{"formula": "In8Al2P8BiSb", "sg": "Pm", "case": "-2% biaxial strain in the (010) plane", "xc": "HSE12s", "theoretical Eg (direct) [eV]": 0.602}
{"formula": "BaNaP", "sg": "#216", "xc": "DFT-HSE06", "theoretical Eg (direct) [eV]": 2.366, "median optical transition energy [eV]": 4.516}
{"formula": "Br2GeI", "sg": "#12", "xc": "HSE06+D3", "theoretical energy band gap [eV]": 3.24}
{"formula": "AlMg2Pt", "sg": "#194", "xc": "PET-OMat-S (machine-learned potential)", "second-order elastic constant C44 [GPa]": 49.34, "ν_VRH": 0.261, "speed of sound (longitudinal, polycrystalline) [km s⁻¹]": 5.028, "shear sound speed (polycrystalline) [km s⁻¹]": 2.858, "ΘD (elastic) [K]": 361.2}
{"formula": "SrCd2Au2Al2", "sg": "R-3m", "xc": "HISS", "remark": "without LO-TO splitting", "highest Γ-point phonon frequency [cm⁻¹]": 271}
{"formula": "Ag7Cu", "sg": "P4/mmm", "xc": "GFN1-xTB (tight binding)", "average volume per atom [Å³ per atom]": 18.3}
{"formula": "Ga4Zr3", "sg": "#71", "case": "+1% isotropic strain within the (001) plane", "xc": "DFT-PBEsol", "DOS within ~0.2 eV of EF [states/eV per atom]": 0.479, "E_strained − E_unstrained [meV atom⁻¹]": 2.547, "half-trace of the in-plane stress tensor (compression negative) [GPa]": 2.426}
{"formula": "Y2W", "sg": "I4/mmm", "case": "at 4 GPa", "xc": "DFT-PBEsol", "remark": "doubtful: it relaxed to a cell whose proportions differ from the given one's by over 8%", "average volume per atom [Å³ per atom]": 23.5}
{"formula": "RhCo7", "sg": "Fm-3m", "case": "+4.5% biaxial strain in the (001) plane", "xc": "DFT-r2SCAN", "theoretical energy band gap [eV]": 0.00}
{"formula": "FeMo", "sg": "Pm-3m", "xc": "PET-OMat-S (machine-learned potential)", "formation enthalpy [eV atom⁻¹]": 0.17}
{"formula": "cubic BaFeO3", "sg": "#221", "case": "+2.4% uniaxial deformation along [001], cell otherwise fixed", "xc": "DFT-r2SCAN", "magnetic moment per atom [μB/atom]": 0.80, "observed": "unstrained BaFeO3 (cubic perovskite, Pm-3m): saturation moment per atom = 0.7 μB (powder, in a saturating field, magnetisation)"}
{"formula": "GaTiZn", "sg": "#194", "xc": "LDA (VWN)", "DOS within ~0.2 eV of EF [states/eV per atom]": 0.488}
{"formula": "ordered ScAs0.5Sb0.5", "sg": "#166", "xc": "SevenNet-l3i5 (machine-learned potential)", "formation enthalpy [eV atom⁻¹]": -1.15}
{"formula": "CuHg2InSe4", "sg": "#8", "xc": "DFT-PBEsol", "theoretical energy band gap [eV]": 0.00}
{"formula": "PbS3Se2Zn4", "sg": "#44", "xc": "DFT (LDA)", "theoretical energy band gap [eV]": 1.04}
{"formula": "AgCuGe4N6", "sg": "#38", "xc": "r2SCAN+rVV10", "average volume per atom [Å³ per atom]": 12.4}